Computed values

## monoclinic ZrTi₅ON₅ (Cm), no spin
DFT (r2SCAN) results
ΔHf: -2.04 eV per atom

## orthorhombic LiSrN (Pnma)
r2SCAN+rVV10 results
ΔHf: -0.65 eV per atom

## LuV2O6 (P-1)
r2SCAN+U results
ΔHf: -2.87 eV per atom

## MgHgO2 (R-3m)
r2SCANh results
ΔHf: -1.68 eV per atom

## hexagonal SiS₂ (P6₃mc)
vdW-DF-cx results
ΔHf: -0.65 eV per atom
observed: SiS2 (Ibam): formation enthalpy = -250 kJ/mol (298 K, thermochemical tables)

## monoclinic Hf₃Te₄ (C2/m)
r2SCAN+rVV10 results
ΔHf: -0.87 eV per atom

## tetragonal ThSnPo (P4/nmm)
DFT (r2SCAN) results
ΔHf: -0.93 eV per atom

## monoclinic Li₄Fe₅Ti₂O₁₂ (P2₁)
r2SCAN+U results
ΔHf: -2.20 eV per atom

## cubic Fe₃₁Cu (Fm3̄m)
DFT (r2SCAN) results
ΔHf: 0.01 eV per atom

## monoclinic Cu₂ZnGeTe₃Se (Cm)
r2SCAN+rVV10 results
ΔHf: -0.25 eV per atom

## rhombohedral Fe₂Co₂Ga (R3̄m)
DFT (r2SCAN) results
ΔHf: -0.18 eV per atom

## Ag7Cd6 (R-3m)
r2SCAN+rVV10 results
ΔHf: 0.00 eV per atom